First-principles data

PET-OMat-S (machine-learned potential) gives Zr$_{2}$HfO$_{6}$ in I4/mmm (at p = 1.5 GPa) a cell volume per atom of 11.0 A^3/atom.

vdW-DF2 predicts that FeCl$_{2}$ (iron dichloride) in R$\bar{3}$m (+0.75% isotropic strain within the (0001) plane) has a cell volume per atom of 23.1 A^3/atom. As measured, unstrained FeCl2 (R-3m) has a volume of 21.91 Å³/atom (diffraction).

rigid-ion Morse (force field) gives GeSiO$_{4}$ in P2$_{1}$/c a cell volume per atom of 8.9 A^3/atom.

DFT-PBE gives RuW$_{2}$NbO$_{8}$ in Cmmm (at p = 12 GPa) a cell volume per atom of 10.9 A^3/atom.

DFT-PBE predicts that rock-salt yttrium monoarsenide in Fm$\bar{3}$m has a cell volume per atom of 24.7 A^3/atom. Measurements on it find a volume of 24.21 Å³/atom (diffraction).

DFT-PBE gives HfCrNi$_{2}$B$_{2}$ in P$\bar{6}$2m a cell volume per atom of 10.7 A^3/atom.

DFT-r2SCAN gives Ag2PbO2 in C2/c a cell volume per atom of 17.7 A^3/atom. In the lab, Ag2PbO2 (C2/c) shows a volume of 17.34 Å³/atom (diffraction).

DFT-PBE gives RuCoNi$_{2}$Si$_{8}$ in P2/m (-2.4% isotropic strain within the (001) plane) a cell volume per atom of 13.3 A^3/atom.

RPBE gives GeSiC$_{2}$ in R3m a cell volume per atom of 12.2 A^3/atom.

Tersoff (force field) predicts that SiGe in Pm has a cell volume per atom of 21.3 A^3/atom.

PBE+D4 predicts that AlB$_{3}$N$_{4}$ in Pmm2 has a cell volume per atom of 9.8 A^3/atom.

DFT-PBEsol predicts that ThPt$_{2}$Ge$_{2}$ in P4/nmm (+1% isotropic strain within the (001) plane) has a cell volume per atom of 18.8 A^3/atom.